First-principles data

When the (101̄1) face of SnRu₃Hf₃As₂ (P6̄2m, hexagonal) is calculated with r2SCAN, the surface energy is 1.61 J/m^2.

We ran r2SCAN, harmonic on Co₂Re₅ (R3̄m, rhombohedral) and found that its min. optical phonon freq. at Γ (DFT-r2SCAN, neg. if imag.) is 81 1/cm, its r2SCAN frequency of the highest-lying Γ phonon before the LO-TO correction is 224 1/cm, its ω_min at cell-doubling q-points (r2SCAN, negative if imaginary) is -56 1/cm, its most negative vibrational frequency with the r2SCAN meta-GGA (0 if all frequencies are real) is -56 1/cm and its highest r2SCAN phonon frequency is 237 1/cm.

We ran r2SCAN on GaMgLa (P6̄2m, hexagonal) (temperature: 300, doping: 20) and found that its n-type N_v*K* at 300 K and a carrier density of 10²⁰ cm⁻³ is 4.6, its p-type Fermi surface complexity factor N_v*K* at 10²⁰ cm⁻³ and 300 K is 2.1 and its two-signed Seebeck coefficient S (T = 300 K) is 0.0 μV/K.

We ran r2SCAN+rVV10 on the (201̄) face of PdNb₂Te₆ (C2/m, monoclinic) and found that its E_vac − E_F is 5.10 eV.

We ran r2SCAN+U on CrBaTeO₆ (C2, monoclinic) and found that its magnetic moment per atom is 0.00 μB per atom.

Experimentally, Al2O3 (R-3c) has a volume of 8.47 Å³/atom (diffraction). When alpha-aluminum(III) oxide (R3̄c, rhombohedral) is calculated with r2SCAN, the atomic volume is 8.5 A^3/atom.

When the (100) surface of K2CuF4 (Cmce) is calculated with r2SCAN+U+rVV10, the ionization potential (IP) is 5.13 eV.

We ran PBEsol on Ta₄N₅ (I4/m, tetragonal) and found that its density ρ is 13.30 g cm⁻³, its energy above the convex hull of competing phases is 29 meV atom⁻¹ and its DOS(E_F) is 0.17 per eV per atom.